First-principles data

* Ni4Al (I4/m, no. 87): PBEsol E_form -0.32 eV/atom
* Co9B2Ge4 (I-42m, no. 121), +1.5% [001] uniaxial strain: r2SCAN net spin moment 0.46 μB per atom
* Sn2GeZnSe4 (Pm, no. 6): r2SCAN0 calculated minimum vertical band gap 1.314 eV
* Mg2Mo4NiRh5 (I4/mmm), +2% biaxial strain in the (001) plane, other dimensions held: GAM calculated bandgap energy 0.00 eV
* BaAsO3 (Fm-3m, no. 225): HSE06 density 6.689 g/cm3, avg. NN distance rNN 2.096 Å, lattice constant a 8.025 Å, avg. NN distance at the As site (6 neighbors) 2.006 Å
* Y2Ni6AlTl3 (C2/m, no. 12), biaxial ε∥ = +3%, (100) plane: PET-OMat-S (machine-learned potential) strain energy per atom 11.03 meV atom⁻¹, mean biaxial stress (tension positive) 3.059 GPa
* Nb5Sn (Cmmm, no. 65): PBEsol bulk elastic modulus 175 GPa
* Lu2CCl2 (R-3m), +2% uniaxial strain along [1-100], other dimensions held: r2SCAN hole eff. mass (directional harmonic avg.) 1.009 m₀
* Sn2Hg3Se2Te3 (C2/m, no. 12): PET-OMAD-S (machine-learned potential) bulk elastic modulus 52 GPa
* Sr2SI2 (P-3m1, no. 164): r2SCAN+D3(BJ) density 4.130 g/cm3, avg. NN distance rNN 3.140 Å, lattice constant a 4.467 Å, unit-cell parameter c 10.73 Å, avg. NN distance at the S site (6 neighbors) 3.076 Å
* Rb2VBr5 (I4mm), -0.8% uniaxial strain along [001]: r2SCAN (remark: doubtful: the average over energy may be far from the value at the Fermi level itself, and can even change the other way) average DOS within approximately ±0.2 eV of the Fermi level 0.697 states/eV per atom
* Fe5Co2Ni (I4/mmm, no. 139), (001) in-plane biaxial strain of +2%, no out-of-plane cell relaxation: PET-OMat-S (machine-learned potential) strain energy per atom 10.35 meV atom⁻¹, mean biaxial stress (tension positive) 7.042 GPa
* Co3Ge (P63/mmc, no. 194): r2SCAN+rVV10 net spin moment 1.07 μB per atom
* C5FeO5 (C2/c, no. 15), biaxial ε∥ = +2.4%, (100) plane: HSE06+D3 volume 16.5 Å³/atom; vs measured: unstrained C5FeO5 (C2/c): volume 16.01 Å³/atom (diffraction)
* La2SnBr2 (R-3m): HSE06+D3 calculated bandgap energy 0.54 eV
* Ta4MgC2As (P-6m2, no. 187): HSE06 average DOS within approximately ±0.2 eV of the Fermi level 0.270 states/eV per atom, Voigt–Reuss–Hill shear modulus 117.6 GPa, aggregate Young's modulus Y (VRH) 283.9 GPa, C11 318.5 GPa, C12 51.27 GPa, C13 110.7 GPa